1. Ni3Fe in R-3m: DFT (LDA) (remark: doubtful: it includes the strain energy of another functional's geometry) enthalpy of formation 0.05 eV per atom
2. tetragonal ZrSi₃O₈ in P-4m2, #115, external pressure of 6 GPa: SCAN theoretical band gap Eg 5.16 eV
3. rhombohedral ScBiAl₂O₆ in R3, #146, uniaxially strained by +1.6% along [0001]: DFT (LDA) theoretical Eg^dir 3.067 eV
4. hexagonal Ag₃As in P6₃cm, #185, ε_biax = +1.5% in the (0001) plane: DFT-PBEsol cell volume per atom 18.0 Å³ per atom
5. tetragonal YInN₂ in P4/mmm, #123, ε_biax = -1% in the (001) plane: DFT-PBEsol cell length a 3.338 angstrom, c-axis lattice parameter 4.803 angstrom, ρ 7.189 g/cc, nearest-neighbor distance averaged over all atoms 2.361 angstrom, minimum first-shell coordination distance d_min of N 2.361 angstrom, d_max from N to its first coordination shell 2.401 angstrom
6. orthorhombic PdAg₂ZnAl₄ in Amm2, #38, ε_biax = +0.8% in the (010) plane: DFT-PBEsol cell volume per atom 15.8 Å³ per atom
7. trigonal HfZrSSe₃ in P3m1, #156: PBE+D3(BJ) cell length a 3.699 angstrom, c-axis lattice parameter 11.96 angstrom, ρ 6.311 g/cc, nearest-neighbor distance averaged over all atoms 2.632 angstrom
8. orthorhombic Au₃NbS₂Te₂ in Cmm2, #35: DFT-PBEsol (remark: doubtful) cell length a 7.836 angstrom, average of the 2 shortest interatomic distances from the Au site 2.449 angstrom
9. GeZnO2 in P3m1: DFT-PBE (remark: doubtful) mh* (harmonic average over directions) 0.643 mₑ
10. LiPdGa6 in P4/mmm: DFT-PBE enthalpy of formation -0.24 eV per atom
11. trigonal Si₃H in P-3m1, #164, +2% biaxial strain in (0001), no Poisson relaxation: TASK theoretical Eg^dir 1.820 eV
12. tetragonal CdMg₂ZnTe₄ in P-42m, #111: HSE06@PBE theoretical band gap Eg 2.35 eV
13. AlB2-type MgB₂: MACE-MPA-0 (machine-learned potential) (remark: without LO-TO splitting) highest phonon wavenumber at q = 0 (without LO–TO splitting) 584 cm-1
14. rhombohedral NaY₂FeO₆ in R-3, #148, uniaxially strained by -1.5% along [0001]: DFT (LDA) mh* (harmonic average over directions) 0.854 mₑ, highest spin magnetic moment among all atomic sites 2.478 μ_B
15. trigonal MgHgSeTe in P3m1, #156: PET-MAD-S 1.6 (machine-learned potential) K0 40 GPa
16. orthorhombic NiGe, -3% biaxial strain in (010), no Poisson relaxation: DFT-PBE density of states N(E) averaged over approximately EF ± 0.2 eV 0.281 states/eV per atom, average of the two in-plane principal stresses (tension taken as positive) -9.945 GPa
17. monoclinic In₂TeSe in Cm, #8: optB88-vdW cell volume per atom 34.0 Å³ per atom
18. orthorhombic RbK₂Mn₂O₄ in Cmcm, #63: DFT-r2SCAN highest spin magnetic moment among all atomic sites 3.470 μ_B
19. tetragonal Ir₅Sn₇ in I4mm, #107, ε_biax = -1.5% in the (001) plane: DFT-PBE εzz (z normal to the (001) plane) 1.196 %
20. hexagonal CoPt₂Cu in P-6m2, #187: DFT-PBE magnetization M 0.58 μB per atom
21. orthorhombic TaNbO₅ in Pmn2₁, #31, ε_biax = +0.8% in the (001) plane: DFT-PBE cell volume per atom 14.4 Å³ per atom
22. wurtzite BP: DFT-PBE cell volume per atom 11.7 Å³ per atom [measured: BP (F-43m): volume 11.68 Å³/atom (diffraction)]
23. monoclinic SnGe₂O₆ in C2, #5: rigid-ion Morse (force field) Voigt–Reuss–Hill shear modulus 13.48 GPa, aggregate Young's modulus Y (VRH) 27.29 GPa, Poisson's ratio from the Hill-averaged bulk and shear moduli 0.012, polycrystalline P-wave velocity 2.732 km/s, shear sound speed (polycrystalline) 1.920 km/s, Debye characteristic temperature from elastic data 236.0 K
24. trigonal CNb₂ in P-3m1, #164: DFT-PBEsol K0 234 GPa